Computed values

* Al2CoIr (P4/mmm, #123), +3% biaxial strain in the (001) plane, other dimensions held: r²SCAN magnetic moment per atom 0.11 μB per atom
* Cr2Ga2S5Se (Cm, #8), spins ferromagnetic: r²SCAN magnetic moment per atom 0.60 μB per atom
* LiNbO3-type ZnGeO3 (R3c), at 3 GPa: TPSSh computed min. direct gap 3.110 eV
* Hf2Se4Te2V (P3m1, #156), on the lattice of Mo2VSe4Te2: r2SCAN+D3(BJ) near-Fermi-level density of states (DOS, window half-width ≈ 0.2 eV) 0.241 states/eV per atom, spin polarization ratio near the Fermi energy -43.07 %, maximum local spin moment 1.155 μB
* CGe3Si2 (P3m1, #156), +1.5% shear strain between [11-20] and [0001]: r2SCAN+rVV10 near-Fermi-level density of states (DOS, window half-width ≈ 0.2 eV) 0.097 states/eV per atom
* CdFeIn5 (Ama2, #40): PET-OMat-S (machine-learned potential) formation energy 0.14 eV/atom
* AgCuF6 (P312, #149): PET-MAD-S 1.6 (machine-learned potential) minimum optical phonon frequency ω_min at the Γ point (imaginary modes negative) 122.8 cm⁻¹
* Be4Hg2Se3Te3 (P3m1, #156): r²SCAN volume per atom 23.8 Å³ per atom
* LiAg2VS3Se (Cm): GGA-PBEsol transverse acoustic velocity vT in polycrystalline form 1.503 km/s, θD from elastic constants 169.8 K
* Si2W (Pnma, #62), +1.6% biaxial strain in the (001) plane, other dimensions held: HSE near-Fermi-level density of states (DOS, window half-width ≈ 0.4 eV) 0.068 states/eV per atom, E_strained − E_unstrained 11.18 meV atom⁻¹, mean biaxial stress (tension positive) 7.703 GPa
* Br3IMgRb2 (Immm, #71), at 1.5 GPa: HSE volume per atom 35.3 Å³ per atom
* AgBaGa2Mg (F222, #22): PET-OMat-S (machine-learned potential) (remark: without LO-TO splitting) highest optical phonon frequency at Γ 220 cm⁻¹
* Ti7Mn2 (C2/m), +1.6% biaxial strain in the (001) plane: r²SCAN near-Fermi-level density of states (DOS, window half-width ≈ 0.2 eV) 0.918 states/eV per atom, E_strained − E_unstrained 6.185 meV atom⁻¹, mean biaxial stress (tension positive) 4.093 GPa
* CoIrTi4 (P4/mmm, #123), +3.6% shear strain between [100] and [001]: GGA-PBEsol magnetic moment per atom 0.03 μB per atom
* GeIn4Ti5 (P4/mmm, #123): HSE computed band gap Eg 0.00 eV
* HfScTi5Zr (Amm2, #38): GGA-PBEsol formation energy 0.03 eV/atom
* Sc3CoAg2 (P4/mmm), +0.75% biaxial strain in the (001) plane: PBEsol+DMFT highest long-lived on-site d-electron moment in the paramagnetic (PM) phase 0.335 μB, instantaneous d-shell moment (maximum over sites) 1.455 μB, ratio of the quasiparticle effective mass to the band mass 1.205
* inverse perovskite AlNTi3, +3.6% uniaxial strain along [001]: PBEsol+DMFT highest long-lived on-site d-electron moment in the paramagnetic (PM) phase 0.219 μB, instantaneous d-shell moment (maximum over sites) 1.620 μB, ratio of the quasiparticle effective mass to the band mass 1.265
* NiCo6Ag (P4/mmm), at 9 GPa: GGA-PBEsol magnetic moment per atom 1.31 μB per atom
* HfKS2 (R-3m, #166): HSE (remark: doubtful: it includes the strain energy of another functional's geometry) formation energy -1.58 eV/atom
* CeBiTe (P4/nmm), -1.5% biaxial strain in the (100) plane: GGA-PBEsol unit-cell parameter c 9.007 Å, density 9.030 g/cm3, average nearest-neighbor distance 3.151 Å, min. Bi–1NN distance 3.120 Å, first-shell Bi bond distance (max.) 3.403 Å, strain perpendicular to the (100) plane 1.422 %; vs measured: unstrained CeBiTe (P4/nmm): a = 4.459, c = 9.472 Å (single crystal, 298 K, single-crystal X-ray diffraction)
* alpha-H2O4U: r2SCAN+D3(BJ) (remark: doubtful) average electron effective mass 4.02 m0
* Ba2PdS (Fd-3m, #227): GGA-PBEsol average electron effective mass 0.30 m0
* AlPtV (P63/mmc, #194): MACE-MPA-0 (machine-learned potential) minimum optical phonon frequency ω_min at the Γ point (imaginary modes negative) -81.11 cm⁻¹